Calculated properties

Formula & Symmetry & Method & Computed minimum direct energy gap [eV] & experiment \\
\hline
monoclinic IrI3 (iridium(III) iodide) & C2/m & HSE06 hybrid DFT & 2.25 & - \\
KMn$_{2}$SbSe & I4mm, tetragonal & HSE06 hybrid DFT & 1.42 & - \\
Hg$_{2}$SnCl$_{6}$ & C2/m, monoclinic & HSE06 hybrid DFT & 3.46 & - \\
K$_{3}$NbWO$_{7}$ & Pnnm, orthorhombic & HSE06 hybrid DFT & 3.19 & - \\
Cs$_{2}$BiInBr$_{6}$ & I4/m, tetragonal & HSE06 hybrid DFT & 1.12 & - \\
NaY$_{2}$AgSe$_{4}$ & P2/m, monoclinic & HSE06 hybrid DFT & 2.75 & - \\
SrNb$_{2}$O$_{6}$ & P$\bar{3}$, trigonal & HSE06 hybrid DFT & 5.48 & SrNb2O6 (P21/c): band gap 4.18 eV (powder, UV-vis diffuse reflectance absorption edge) \\
Sr$_{2}$NiZrO$_{6}$ & R$\bar{3}$, rhombohedral & r2SCAN meta-GGA & 1.13 & - \\
CdCN$_{2}$ & R3m, rhombohedral & HSE06 hybrid DFT & 3.39 & - \\
Li$_{2}$BiInTe$_{4}$ & I$\bar{4}$2m, tetragonal & HSE06 hybrid DFT & 1.58 & - \\
Cs$_{2}$S$_{2}$O$_{6}$ & P6$_{3}$mc, hexagonal & HSE06 hybrid DFT & 6.96 & - \\
SrPbGeSe4 & Ama2 & HSE06 hybrid DFT & 2.35 & - \\
Pt2AlTaO8 & Imm2 & r2SCAN meta-GGA & 1.32 & - \\
Cs2Ni3S4 & P63/mmc & HSE06 hybrid DFT & 2.73 & - \\
CuNbCl$_{6}$ & P1, triclinic & HSE06 hybrid DFT & 2.01 & - \\
Cu3VO4 & Cm & HSE06 hybrid DFT & 2.15 & Cu3VO4 (I-42m): optical gap 1.17 eV (roughly, at an unstated temperature, by diffuse reflectance, on a powder) \\
ScCuZnP$_{2}$ & P3m1, trigonal & HSE06 hybrid DFT & 1.10 & - \\
BaBe$_{2}$N$_{2}$ & I4/mcm, tetragonal & r2SCAN meta-GGA & 1.64 & - \\
Na$_{2}$TiAs$_{2}$ & Ibam, orthorhombic & HSE06 hybrid DFT & 0.83 & - \\
La2NiO4 & Immm & r²SCAN+U & 1.89 & - \\
LaBi$_{3}$S$_{6}$ & P2$_{1}$/c, monoclinic & HSE06 hybrid DFT & 2.13 & - \\
La$_{2}$MgGeO$_{6}$ & Fm$\bar{3}$m, cubic & HSE06 hybrid DFT & 4.72 & - \\
Cs$_{3}$PdF$_{5}$ & Pnma, orthorhombic & HSE06 hybrid DFT & 4.17 & - \\
Sr$_{2}$P$_{2}$Se$_{6}$ & P2$_{1}$/c, monoclinic & HSE06 hybrid DFT & 3.18 & - \\